Simulation summary

## triclinic NiCuF<sub>5</sub> (space group P-1)
r2SCAN+U results
gap slope with pressure: -63.4 meV/GPa
calculated gap slope with log volume: 2.63 eV
calculated least direct gap slope with log volume: 2.63 eV
log moment slope with log volume: 0.03
hydrostatic bulk modulus: 41.4 GPa

## ScF3 (space group Pm-3m)
r²SCAN results
gap slope with pressure: 57.1 meV/GPa
calculated gap slope with log volume: -5.63 eV
calculated least direct gap slope with log volume: -5.83 eV
hydrostatic bulk modulus: 98.5 GPa
measured: bulk modulus = 61 GPa (290 K, neutron powder diffraction)

## low-temperature 2H-barium manganite
r2SCAN+U results
gap slope with pressure: 3.3 meV/GPa
calculated gap slope with log volume: -0.25 eV
calculated least direct gap slope with log volume: -0.25 eV
log moment slope with log volume: 0.31
hydrostatic bulk modulus: 75.1 GPa

## monoclinic Rh<sub>2</sub>Mn<sub>3</sub>Se<sub>8</sub> (space group C2/m)
r²SCAN results
gap slope with pressure: -37.9 meV/GPa
calculated gap slope with log volume: 1.51 eV
calculated least direct gap slope with log volume: 1.51 eV
log moment slope with log volume: 0.32
hydrostatic bulk modulus: 39.9 GPa

## Ba2LaMoO6 (space group C2/m)
r2SCAN+U results
gap slope with pressure: -9.3 meV/GPa
calculated gap slope with log volume: 1.19 eV
calculated least direct gap slope with log volume: 0.90 eV
log moment slope with log volume: 0.34
hydrostatic bulk modulus: 128 GPa

## triclinic AlGa<sub>3</sub>Cu<sub>4</sub>Se<sub>8</sub> (space group P1)
r²SCAN results
gap slope with pressure: 66.7 meV/GPa
calculated gap slope with log volume: -4.69 eV
hydrostatic bulk modulus: 70.4 GPa

## triclinic C<sub>11</sub>H<sub>8</sub>FeN<sub>4</sub>O<sub>7</sub> (space group P-1)
r2SCAN+rVV10 results
gap slope with pressure: 16.4 meV/GPa
calculated gap slope with log volume: -0.27 eV
calculated least direct gap slope with log volume: -0.20 eV
log moment slope with log volume: -0.21
hydrostatic bulk modulus: 16.2 GPa

## triclinic C<sub>8</sub>H<sub>26</sub>Br<sub>6</sub>O<sub>4</sub>S<sub>4</sub>Te (space group P-1)
r2SCAN+rVV10 results
gap slope with pressure: -89.2 meV/GPa
calculated gap slope with log volume: 0.96 eV
calculated least direct gap slope with log volume: 0.78 eV
hydrostatic bulk modulus: 10.7 GPa

## langasite-type Zn<sub>3</sub>La<sub>3</sub>Ge<sub>2</sub>SbO<sub>14</sub>
r²SCAN results
gap slope with pressure: 12.3 meV/GPa
calculated gap slope with log volume: -1.43 eV
calculated least direct gap slope with log volume: -1.01 eV
hydrostatic bulk modulus: 116 GPa

## BaGaIO6 (space group P312)
r²SCAN results
gap slope with pressure: 41.1 meV/GPa
calculated gap slope with log volume: -3.84 eV
calculated least direct gap slope with log volume: -4.16 eV
hydrostatic bulk modulus: 93.5 GPa

## triclinic Ru<sub>7</sub>Ba<sub>2</sub>O<sub>18</sub> (space group P-1)
r²SCAN results
gap slope with pressure: -8.2 meV/GPa
calculated gap slope with log volume: 1.07 eV
calculated least direct gap slope with log volume: 0.12 eV
log moment slope with log volume: 0.51
hydrostatic bulk modulus: 130 GPa

## SrRuTaO6 (space group P312)
r²SCAN results
gap slope with pressure: -0.8 meV/GPa
calculated gap slope with log volume: 0.07 eV
calculated least direct gap slope with log volume: 0.05 eV
log moment slope with log volume: 0.05
hydrostatic bulk modulus: 93.6 GPa